Relaxed structures from a DFT study of 2H-WSe2 (P63/mmc) with Tc on 4.17% of the W sites (6.7×10²⁰ cm⁻³); bulk layered crystal, periodic array of neutral dopants, at the undoped r2SCAN+rVV10 lattice

They can include metastable forms, forms that only their symmetry keeps from distorting, and reference structures, such as a clean host or a free molecule. Many lattices were held, and may come from another functional.

A doped cell (48 Se, 1 Tc and 23 W atoms, net moment 1 μB), relaxed in r2SCAN+rVV10 on the undoped crystal's lattice:
72
Lattice="-9.9001 -5.7158 0 -9.9001 5.7158 0 0 0 -13.1509" pbc="T T T"
Se -3.34 -1.928 -11.555
Se -8.232 -4.753 -11.542
Se -13.191 -1.912 -11.535
Se -9.905 -1.892 -11.545
Se -6.613 -1.902 -11.532
Se -14.853 0.94 -11.532
Se -4.939 0.947 -11.527
Se -1.625 0.91 -11.487
Se -11.55 0.965 -11.527
Se -8.251 0.964 -11.535
Se -6.592 3.8 -11.545
Se -9.924 3.854 -11.487
W -13.187 -3.812 -9.863
W -9.844 -3.778 -9.863
W -6.599 -3.81 -9.863
W -14.849 -0.97 -9.863
W -4.951 -0.974 -9.863
Tc -1.777 -1.026 -9.863
W -18.094 -0.92 -9.863
W -11.549 -0.95 -9.863
W -8.265 -0.943 -9.863
W -13.219 1.915 -9.863
W -9.895 1.917 -9.863
W -6.597 1.904 -9.863
Se -8.232 -4.753 -8.184
Se -13.191 -1.912 -8.192
Se -9.905 -1.892 -8.181
Se -6.613 -1.902 -8.195
Se -3.34 -1.928 -8.171
Se -14.853 0.94 -8.195
Se -4.939 0.947 -8.199
Se -1.625 0.91 -8.239
Se -11.55 0.965 -8.199
Se -8.251 0.964 -8.192
Se -6.592 3.8 -8.181
Se -9.924 3.854 -8.239
Se -9.905 -3.814 -4.957
Se -6.603 -3.812 -4.956
Se -14.854 -0.955 -4.956
Se -11.554 -0.954 -4.956
Se -8.254 -0.954 -4.956
Se -4.954 -0.955 -4.957
Se -1.654 -0.955 -4.957
Se -13.204 1.903 -4.957
Se -9.904 1.904 -4.958
Se -6.603 1.903 -4.956
Se -3.303 1.902 -4.958
Se -8.255 4.761 -4.957
W -8.254 -4.766 -3.288
W -13.204 -1.908 -3.288
W -9.904 -1.908 -3.288
W -6.604 -1.907 -3.288
W -3.304 -1.908 -3.288
W -1.655 0.949 -3.288
W -14.854 0.95 -3.288
W -11.554 0.951 -3.288
W -8.254 0.951 -3.288
W -4.953 0.95 -3.288
W -9.905 3.808 -3.288
W -6.604 3.808 -3.288
Se -9.905 -3.814 -1.619
Se -6.603 -3.812 -1.619
Se -14.854 -0.955 -1.619
Se -11.554 -0.954 -1.619
Se -8.254 -0.954 -1.619
Se -4.954 -0.955 -1.619
Se -1.654 -0.955 -1.618
Se -13.204 1.903 -1.619
Se -9.904 1.904 -1.618
Se -6.603 1.903 -1.619
Se -3.303 1.902 -1.618
Se -8.255 4.761 -1.619

A doped cell (48 Se, 1 Tc and 23 W atoms, net moment 0.7 μB), relaxed in r2SCAN+rVV10 on the undoped crystal's lattice:
72
Lattice="-9.9001 -5.7158 0 -9.9001 5.7158 0 0 0 -13.1509" pbc="T T T"
Se -8.253 -4.765 -11.534
Se -13.197 -1.902 -11.535
Se -9.903 -1.902 -11.535
Se -6.602 -1.909 -11.535
Se -3.29 -1.9 -11.515
Se -1.65 0.941 -11.515
Se -14.855 0.953 -11.535
Se -11.55 0.957 -11.534
Se -8.246 0.953 -11.535
Se -4.947 0.951 -11.534
Se -9.91 3.816 -11.515
Se -6.598 3.806 -11.535
W -13.207 -3.802 -9.863
W -9.893 -3.802 -9.863
W -6.605 -3.813 -9.863
W -18.139 -0.951 -9.863
W -14.85 -0.953 -9.863
W -8.25 -0.953 -9.863
W -4.961 -0.951 -9.863
Tc -1.65 -0.953 -9.863
W -11.55 -0.947 -9.863
W -13.204 1.895 -9.863
W -9.896 1.895 -9.863
W -6.595 1.902 -9.863
Se -8.253 -4.765 -8.193
Se -13.197 -1.902 -8.191
Se -9.903 -1.902 -8.191
Se -6.602 -1.909 -8.191
Se -3.29 -1.9 -8.211
Se -1.65 0.941 -8.211
Se -14.855 0.953 -8.191
Se -11.55 0.957 -8.193
Se -8.246 0.953 -8.191
Se -4.947 0.951 -8.193
Se -9.91 3.816 -8.211
Se -6.598 3.806 -8.191
Se -9.901 -3.811 -4.957
Se -6.6 -3.81 -4.956
Se -14.85 -0.953 -4.956
Se -11.55 -0.953 -4.956
Se -8.25 -0.953 -4.956
Se -4.949 -0.953 -4.957
Se -1.65 -0.953 -4.958
Se -13.2 1.906 -4.957
Se -9.9 1.906 -4.957
Se -6.6 1.905 -4.956
Se -3.299 1.905 -4.957
Se -8.251 4.763 -4.957
W -8.251 -4.764 -3.288
W -13.2 -1.906 -3.288
W -9.9 -1.906 -3.288
W -6.599 -1.905 -3.288
W -3.299 -1.905 -3.288
W -14.849 0.953 -3.288
W -11.55 0.954 -3.288
W -8.251 0.953 -3.288
W -4.949 0.952 -3.288
W -1.65 0.952 -3.288
W -9.901 3.811 -3.288
W -6.601 3.811 -3.288
Se -9.901 -3.811 -1.618
Se -6.6 -3.81 -1.619
Se -14.85 -0.953 -1.619
Se -11.55 -0.953 -1.619
Se -8.25 -0.953 -1.619
Se -4.949 -0.953 -1.618
Se -1.65 -0.953 -1.618
Se -13.2 1.906 -1.618
Se -9.9 1.906 -1.618
Se -6.6 1.905 -1.619
Se -3.299 1.905 -1.618
Se -8.251 4.763 -1.618
